Computed values

| Crystal | Space group | System | Functional | Result | measured |
|---|---|---|---|---|---|
| CSi$_3$ | P3m1 | - | r2SCAN+rVV10 | electronic DOS in a window of about ±0.2 eV centered on the Fermi energy 0.150 states/eV per atom | - |
| Sn$_2$GeSiO$_8$ | Imm2 | - | DFT-r2SCAN | direction-averaged hole mass m$_h$ (harmonic mean) 1.393 m₀ | - |
| β-germanium(IV) nitride | P6$_3$/m | starting from the P63 structure | r2SCAN+rVV10 | atomic volume 13 Å³ per atom | - |
| vacancy-ordered double perovskite caesium hexachloroplatinate | Fm$\bar{3}$m | - | HSE06@PBE | calculated E$_g$ (direct) 3.411 eV | optical gap 2.16 eV (powder) |
| KAgTe | P4/nmm | - | DFT-PBEsol | formation energy from the elements -0.6 eV/atom | - |
| PbFe$_2$BaO$_6$ | P4/mmm | - | DFT-PBEsol | net magnetic moment μ 0.7 μB per atom | - |
| Al4PAs2Sb | Amm2 | - | PBE+D3(BJ) | calculated band gap 0.7 eV | - |
| AlB7P8 | Imm2 | at 1.5 GPa | optB88-vdW | atomic volume 17 Å³ per atom | - |
| ordered W$_{0.75}$Mo$_{0.25}$O$_3$ | P4mm | +2% (001) biaxial strain | PET-OMat-S (machine-learned potential) | atomic volume 15 Å³ per atom | - |
| SrAl2HfO6 | P4/mmm | - | DFT-r2SCAN | direction-averaged hole mass m$_h$ (harmonic mean) 0.874 m₀ | - |
| PdCo$_2$ | P$\bar{3}$m1 | -0.75% (0001) biaxial strain | MEAM (force field) | atomic volume 12 Å³ per atom | - |
| cobalt monoaluminide | R$\bar{3}$m | ↑↓↑↓ spin stacking of (11$\bar{2}$0) planes | DFT-PBE | electronic DOS in a window of about ±0.4 eV centered on the Fermi energy 1.086 states/eV per atom; maximum spin magnetic moment on a single atom 0.000 μB; energy relative to the ferromagnetically initialized state 19.82 meV per Co atom | - |
| Ge$_3$Sc$_2$Se$_3$Te$_3$ | C2/m | - | DFT-PBEsol | density 5.715 g/cm³; mean nearest-neighbour distance 2.747 Å; a 12.78 Å; b-axis length 5.624 Å; unit cell dimension c 7.975 Å; angle β between the conventional lattice vectors a and c 109.9 degrees | - |
| HgCd$_5$Te$_6$ | P3m1 | - | PBE0@PBE | calculated E$_g$ (direct) 1.508 eV | - |
| Hg$_2$Mg$_2$SeTe$_3$ | Fmm2 | - | PET-OMAD-S (machine-learned potential) | Hill-averaged shear modulus G$_H$ 10.70 GPa; Hill-averaged Young's modulus 29.41 GPa; Poisson's ratio ν$_H$ in the Hill approximation 0.374; longitudinal sound velocity v$_l$ (polycrystalline) 3.011 km/s; shear sound speed (polycrystalline) 1.350 km/s; Debye temperature from elastic constants 142.5 K | - |
| ordered CsCl$_{0.5}$Br$_{0.5}$ | P4mm | - | DFT-PBE | formation energy from the elements -1.9 eV/atom | - |